DFT results

- AlNiHf [#189], point defect V_{Hf}⁰, supercell size: 27 atoms: DFT (r2SCAN) electronic density of states near the Fermi level (within about 0.4 eV) 0.509 states/eV per atom
- calcium nickel nitride [#131], point defect B_{N}, on 1 of 8 sublattice sites: DFT (r2SCAN) substitutional energy 2.49 eV
- stannite SnHgCu2Te4, point defect Zn_{Hg}, on 1 of 4 sublattice sites: DFT (r2SCAN) substitutional energy -0.61 eV
- TiHfSi [#62]: MACE-MPA-0 (machine-learned potential) formation enthalpy -0.75 eV atom⁻¹
- Ta3W5 [R32]: EAM (force field) polycrystalline shear wave velocity 2.344 km s⁻¹, Debye characteristic temperature from elastic data 301.7 K
- In2AlN3 [Cm], neutral In vacancy (site 3 of 4), 36-atom cell: DFT (r2SCAN) mean outward displacement of first-shell atoms from the defect site 0.084 Å, maximum change in position of a host atom 0.158 Å
- MnP-type palladium monosilicide: r2SCAN+rVV10+SOC formation enthalpy -0.52 eV atom⁻¹; vs experiment: formation enthalpy -57.8 kJ/mol
- Al2AgPdLa [#67], point defect Pb_{Al} (5-fold site), on 1 of 12 sublattice sites: DFT (r2SCAN) lattice constant a 6.302 Å, b-axis lattice constant 6.252 Å, unit-cell edge length c 10.64 Å, mean distance between the dopant and its 5 nearest neighbours 2.764 Å, volumetric strain based on volume per atom 1.718 %
- WSi [#129], point defect As_{Si}, on 1 of 16 sublattice sites: DFT-LDA (remark: doubtful: it includes the strain energy of another functional's geometry) substitutional energy 0.74 eV
- Zn2Cd3SSe4 [#160]: Stillinger-Weber (force field) bulk modulus 60 GPa
- Co6Nb5Ta2 [#166]: SG4 electronic density of states near the Fermi level (within about 0.4 eV) 1.104 states/eV per atom
- ZnK4As2 [#166]: revTPSS atomic volume 36.4 A^3/atom; vs experiment: volume 36.67 Å³/atom (293 K, diffraction)
- Zn2Y2Ca [#127]: PET-OMAD-S (machine-learned potential) lowest zone-centre optic mode frequency (negative when imaginary) 62.50 cm⁻¹
- TlSc3B [#166], point defect Se_{B}, on 1 of 7 sublattice sites: r2SCAN+D3(BJ) substitutional energy -2.72 eV
- CuLaCa2(110) [#99], 7.6 Å thick film: hybrid DFT (HSE06) work function Φ 2.86 eV
- MnTaGe(10-10) [#189], 16.7 Å thick film: DFT (PBEsol) electronic density of states near the Fermi level (within about 0.2 eV) 0.756 states/eV per atom, spin polarization around the Fermi energy 1.44 %, maximum local spin moment 2.660 Bohr magnetons